| Crystal | Symmetry | Method | Remark | Result | measured |
|---|---|---|---|---|---|
| MnFe3O5 | Cmcm | HSE06 | - | calculated direct gap Eg^dir 1.71 eV | - |
| K2WCl4F2 | No. 12 | HSE06 | - | calculated direct gap Eg^dir 1.83 eV | - |
| KYHgCl6 | P-31c | r²SCAN+rVV10 | - | calculated direct gap Eg^dir 3.42 eV; calculated band gap in the presence of spin-orbit coupling 3.37 eV | - |
| CaUP2 | R-3m | HSE06 | - | calculated direct gap Eg^dir 0.60 eV | - |
| TbDy(PO4)2 | I-4m2 | HSE06 | 4f levels left out | calculated direct gap Eg^dir 7.99 eV | - |
| C30H12F6N2O2S4 | No. 2 | HSE06 | - | calculated direct gap Eg^dir 1.80 eV; calculated band gap in the presence of spin-orbit coupling 1.74 eV | - |
| rhombohedral perovskite cesium germanium bromide | - | HSE06 | - | calculated direct gap Eg^dir 1.53 eV; calculated band gap in the presence of spin-orbit coupling 1.48 eV | - |
| KTlWS4 | No. 11 | r²SCAN+rVV10 | - | calculated direct gap Eg^dir 2.29 eV; calculated band gap in the presence of spin-orbit coupling 2.05 eV | - |
| SrCaCuO2Br2 | No. 107 | HSE06 | - | calculated direct gap Eg^dir 3.42 eV | - |
| Sr3As2O | No. 55 | HSE06 | - | calculated direct gap Eg^dir 1.53 eV; calculated band gap in the presence of spin-orbit coupling 1.32 eV | - |
| C6H10MnN8O | No. 2 | HSE06 | - | calculated direct gap Eg^dir 2.57 eV | - |
| AgMoO3F | No. 11 | HSE06 | - | calculated direct gap Eg^dir 3.14 eV; calculated band gap in the presence of spin-orbit coupling 3.08 eV | - |
| NaTl3W2O8 | P-3m1 | HSE06 | - | calculated direct gap Eg^dir 4.83 eV; calculated band gap in the presence of spin-orbit coupling 4.26 eV; calculated minimum direct band gap with spin-orbit coupling 4.63 eV | - |
| Ag3Bi3SnS8 | No. 166 | HSE06 | - | calculated direct gap Eg^dir 1.70 eV; calculated band gap in the presence of spin-orbit coupling 0.80 eV; calculated minimum direct band gap with spin-orbit coupling 1.45 eV | - |
| C12H15NO2 | No. 4 | HSE06 | - | calculated direct gap Eg^dir 5.28 eV; calculated band gap in the presence of spin-orbit coupling 5.28 eV | - |
| CsCrP2Se4S3 | C2 | HSE06 | - | calculated direct gap Eg^dir 2.75 eV | - |
| Sr3MoO6 | No. 1 | HSE06 | - | calculated direct gap Eg^dir 3.67 eV; calculated band gap in the presence of spin-orbit coupling 3.65 eV | - |
| LaCu3Se3 | No. 148 | HSE06 | - | calculated direct gap Eg^dir 2.06 eV; calculated band gap in the presence of spin-orbit coupling 1.76 eV | - |
| β-hafnium nitride iodide | - | HSE06 | - | calculated direct gap Eg^dir 2.99 eV; calculated band gap in the presence of spin-orbit coupling 1.32 eV; calculated minimum direct band gap with spin-orbit coupling 2.54 eV | - |
| Na2Mn3Br6Cl2 | No. 166 | HSE06 | - | calculated direct gap Eg^dir 4.47 eV | - |
| Ag2SnSeS2 | No. 36 | HSE06 | - | calculated direct gap Eg^dir 1.04 eV; calculated band gap in the presence of spin-orbit coupling 1.04 eV; calculated minimum direct band gap with spin-orbit coupling 1.04 eV | - |
| CaNi2O4 | No. 57 | HSE06 | - | calculated direct gap Eg^dir 1.75 eV | - |
| Ca3Fe4V6O24 | P-1 | HSE06 | - | calculated direct gap Eg^dir 3.76 eV | - |
| K4OsO4 | No. 12 | r2SCAN | - | calculated direct gap Eg^dir 0.95 eV; calculated band gap in the presence of spin-orbit coupling 0.82 eV | - |
| aluminum monoselenide | No. 166 | r²SCAN+rVV10 | - | calculated direct gap Eg^dir 2.48 eV | - |
| MgCm2IrO6 | No. 14 | HSE06 | - | calculated direct gap Eg^dir 1.23 eV | - |
| H2SeO3 | No. 19 | HSE06 | - | calculated direct gap Eg^dir 6.19 eV; calculated band gap in the presence of spin-orbit coupling 5.98 eV | - |
| MgGaRhO4 | P4122 | HSE06 | - | calculated direct gap Eg^dir 3.73 eV; calculated band gap in the presence of spin-orbit coupling 3.72 eV | - |
| NaLi2RhH6 | P-3m1 | HSE06 | - | calculated direct gap Eg^dir 4.70 eV; calculated band gap in the presence of spin-orbit coupling 3.85 eV | - |
| KZrPS5 | C2/m | HSE06 | - | calculated direct gap Eg^dir 2.84 eV; calculated band gap in the presence of spin-orbit coupling 2.68 eV | - |
| K2Am3O6 | No. 12 | HSE06 | - | calculated direct gap Eg^dir 0.52 eV | - |
| Bi2Te2S | No. 160 | HSE06 | - | calculated direct gap Eg^dir 1.32 eV; calculated band gap in the presence of spin-orbit coupling 0.10 eV; calculated minimum direct band gap with spin-orbit coupling 0.15 eV | Bi2Te2S (R-3m): band gap 0.22 eV (polycrystal, from the Seebeck coefficient against temperature) |